Formula	Symmetry	Case	Functional	Remark	Result	measured
BaCd2C3N6	C2/m	-	PET-MAD-S 1.6 (machine-learned potential)	-	transverse speed of sound in a polycrystal 1.963 km/s; elastic Debye temperature 267.2 K	-
VNiSi	C2/m	-	SevenNet-0 (machine-learned potential)	doubtful: it relaxed to a cell whose proportions differ from the given one's by over 8%	bulk modulus 157 GPa	-
Ba4SbAs	P4/mmm	-	PET-OMat-S (machine-learned potential)	-	shear modulus (Hill average) 11.09 GPa; Young's modulus (Hill average) 28.80 GPa; elastic constant C11 37.53 GPa; elastic constant C12 21.47 GPa; elastic constant C13 11.71 GPa; elastic constant C33 49.01 GPa	-
Hf2PtNiGe2	R3m	-	MACE-MPA-0 (machine-learned potential)	-	shear modulus (Hill average) 61.42 GPa; Young's modulus (Hill average) 163.4 GPa; elastic constant C11 245.3 GPa; elastic constant C12 121.2 GPa; elastic constant C13 109.8 GPa; elastic constant C33 268.8 GPa	-
BaCaCuAl	R3m	-	PBEsol	-	resistivity times mean free path, ρλ (mean over directions) 23.78 10⁻¹⁶ Ω m²; resistivity times mean free path, ρλ (in the basal plane) 22.07 10⁻¹⁶ Ω m²; resistivity times mean free path, ρλ (along c) 28.14 10⁻¹⁶ Ω m²; Poisson's ratio (Hill average) 0.326; longitudinal speed of sound in a polycrystal 2.905 km/s; transverse speed of sound in a polycrystal 1.476 km/s	-
ZrSn2S3Se3	P3m1	-	TM	doubtful: it includes the strain energy of another functional's geometry	formation energy -0.84 eV per atom	-
CdZn3Se2STe	Cm	-	LAK	-	hole mass (harmonic mean over directions) 0.340 m_e	-
TiTaNbIr	F-43m	-	PBEsol	-	elastic constant C44 86.35 GPa; Poisson's ratio (Hill average) 0.315; longitudinal speed of sound in a polycrystal 5.140 km/s; transverse speed of sound in a polycrystal 2.671 km/s; elastic Debye temperature 354.5 K	-
W5Mo4	I4/mmm	external pressure of 10 GPa	HSE06	-	volume 15.2 Å³ per atom	-
SrZrO3	R-3c	-	r2SCAN	-	volume 14.0 Å³ per atom	SrZrO3 (Pnma): volume 13.79 Å³/atom (diffraction)
Au2HgSiSe4	I-42m	-	HISS	-	mean electron effective mass 0.06 electron masses	-
Y2Lu2O	P4/mmm	-	BEEF-vdW	-	formation energy -1.10 eV per atom	-